DFT results

| Compound | Symmetry | measured | Theory | Volume [Å³/atom] |
|---|---|---|---|---|
| Ti2Cd | I4/mmm | volume 18.36 Å³/atom (diffraction) | DFT-PBE | 18 |
| orthorhombic MnP | Pnma | volume 12.34 Å³/atom (diffraction) | DFT-PBE | 12 |
| Mo$_{2}$WO$_{9}$ | No. 164 | - | DFT-PBEsol | 14 |
| ordered AlSb$_{0.6}$As$_{0.4}$ | No. 44 | - | PET-MAD-S 1.6 (machine-learned potential) | 27 |
| ordered Rb$_{0.5}$Na$_{0.5}$F | No. 123 | - | PET-MAD-S 1.6 (machine-learned potential) | 19 |
| ZrTiPt$_{2}$Si$_{2}$ | No. 31 | - | DFT (r2SCAN) | 16 |
| LiMoC$_{2}$ | No. 166 | - | PET-OMat-S (machine-learned potential) | 11 |
| Hg2TeS | P-4m2 | - | PET-OMat-S+D3(BJ) (machine-learned potential) | 30 |